Calculations on antiperovskite K3AuO (ε_biax = -1.5% in the (001) plane) with PBE0@PBE yield a computed minimum direct band gap of 2.607 eV.

Calculations on zinc-blende BP (F-43m) with WC yield a computed minimum direct band gap of 3.397 eV. Experimentally, BP (F-43m) has a smallest direct gap of 4.25 eV (film, photo- and electroreflectance).

Calculations on AlBN2 (No. 115) with DFT (PBE) yield a computed minimum direct band gap of 3.066 eV.

With r²SCAN+rVV10, we obtain for WSe2 (R3m) (on the lattice of WS2) a computed minimum direct band gap of 1.857 eV. Experiment gives unstrained WSe2 (2H, P63/mmc) a smallest direct gap of 1.71 eV (77 K, A exciton transition energy, exciton binding not added).

Calculations on rutile SnO2 (No. 136) with GW (G0W0 from PBE) yield a computed minimum direct band gap of 2.411 eV. When SnO2 (P42/mnm) is measured, the band gap is 3.5 eV (approximate).

With HSE06@PBE, we obtain for InAlPAs (No. 156) (ε_biax = +2.4% in the (0001) plane) a computed minimum direct band gap of 1.740 eV.

Calculations on marcasite-type OsAs2 with DFT (LDA) yield a computed minimum direct band gap of 0.916 eV.

Calculations on PbTiO3 (No. 99) ((001) biaxial strain, ε∥ = +2.25%, ε⊥ = 0) with GW (G0W0 from PBEsol) yield a computed minimum direct band gap of 3.938 eV.

With WC, we obtain for zincblende AlP (No. 216) a computed minimum direct band gap of 3.145 eV. As measured, it has a smallest direct gap of 3.63 eV (zincblende, at zone centre, extrapolated to 0 K).

Calculations on KN3 (R-3m) with DFT (PBEsol) yield a computed minimum direct band gap of 4.545 eV.

With HSE06@PBE, we obtain for LiBGeO4 (No. 82) (at a pressure of 3 GPa) a computed minimum direct band gap of 7.017 eV.

With DFT (LDA), we obtain for GaInN2 (No. 166) (remark: doubtful: the gap is so narrow that the bands may be crossed or inverted) a computed minimum direct band gap of 0.221 eV. In experiments on In0.5Ga0.5N (alloy, wurtzite, P63mc), the band gap is 1.75 eV (film, 295 K, optical absorption).